DFT results

KAuS (Cmcm), (100) face, 9.4 Å slab by HSE06@PBE -> conduction band minimum below the vacuum level 2.03 eV
NiCu3 (R-3m), (11-20) surface, 7.5 Å film by DFT (PBEsol) -> mean nearest-neighbour distance 2.416 Å, distance between the top and bottom atomic planes of the slab 6.149 Å, min. internuclear distance 2.324 Å
YBiSSe2 (R3m) by DFT-LDA -> formation energy -1.20 eV atom⁻¹
YAuSn (P6₃mc), Cd at the Au position (CdAu), 16.7% Cd doping by DFT-LDA -> density of states within about 0.4 eV of the Fermi energy 0.324 states/eV per atom
GaAlO₃ (P2₁) by DFT (PBEsol) -> a-axis lattice constant 5.616 Å, b lattice parameter 5.009 Å, lattice parameter c 5.672 Å, conventional-cell β 119.5 °
Ru₂Pt₂NiAl₅ (P4mm), neutral Pt vacancy (VPt) (next to 8 Al, 5 Pt and 1 Ru), supercell size: 40 atoms by r2SCAN meta-GGA -> density of states within about 0.4 eV of the Fermi energy 0.391 states/eV per atom
Cu3Au-type PtNi₃ by PW91 -> density of states within about 0.2 eV of the Fermi energy 1.560 states/eV per atom, degree of spin polarisation around EF -74.24 %, highest spin moment of any atom 0.702 μ_B
Pb₃CdSeTe₃ (Amm2) by GFN1-xTB (tight binding) -> mean atomic volume 28.9 Å^3/atom
GeSi₅C₆ (P3m1) by PBEsol0 -> theoretical largest gap near EF 3.333 eV, theoretical E_LUMO − E_HOMO 3.333 eV
ordered W₀.₅Mo₀.₅Si₂, (100)-oriented film, t_film ≈ 8 Å, surface ∥ parent {001}_tet by r2SCAN meta-GGA -> work function φ 4.60 eV
LaAlTa₂O₈ (Cm) by r2SCAN meta-GGA -> average bond length from Ta to its 5 closest atoms 1.956 Å
wurtzite GaN (P63mc), (10-10) surface, 8.3 Å film by HSE06@PBE -> theoretical E_gap 2.83 eV [expt.: bulk GaN (hexagonal, P63mc): band gap 3.4 eV]
Pt, (110) face, 4.2 Å slab by MACE-MPA-0 (machine-learned potential) -> γ_surf 2.00 J/m² [expt.: Pt (Fm-3m): mean surface energy 2.28 J/m² (solid at melting point)]
monoclinic Na₂CO₃ by DFT (PBEsol) -> theoretical E_gap 3.95 eV
scheelite LaNbO₄, (001) face, 11.7 Å slab by rev-vdW-DF2 (remark: doubtful: it includes the strain energy of another functional's geometry) -> γ_surf 0.90 J/m²
MoReS₄ (C2/m), 2D sheet, 5 ML by DFT-LDA -> density of states within about 0.2 eV of the Fermi energy 0.449 states/eV per atom
Mg₂CdZn₃S₃Se₃ (P31m) by PET-OMAD-S (machine-learned potential) -> mean atomic volume 22.8 Å^3/atom
Fe2SnGe (P-6m2) by DFT (PBEsol) -> formation energy -0.09 eV atom⁻¹
NaBiSeTe (R3m), (11-20) face, 4.4 Å slab by HSE06 hybrid DFT -> IP 5.35 eV
Li₃CrO₄ (Pmn2₁), F at the O position (FO) (site 2 of 3), 12.5% F doping by DFT-LDA -> cell spin magnetic moment 3 μ_B, highest spin moment of any atom 1.351 μ_B
ordered InP₀.₄As₀.₂Sb₀.₄ (P1), neutral In vacancy (VIn) (site 2 of 5), supercell size: 30 atoms by DFT (PBEsol) -> theoretical E_LUMO − E_HOMO 0.000 eV
Na₂CdPb (F-43m), (110) face, 8.0 Å slab by WC -> work function φ 2.55 eV
zinc-blende InN by DFT-LDA -> mean atomic volume 15.4 Å^3/atom [expt.: InN (P63mc): volume 15.39 Å³/atom (diffraction)]
RuVCN (P3m1), W at the vanadium position (W_{V}) (next to 6 N), 1-in-8 replacement by DFT (PBE) (remark: doubtful: the average over energy may be far from the value at the Fermi level itself, and can even change the other way) -> density of states within about 0.4 eV of the Fermi energy 0.596 states/eV per atom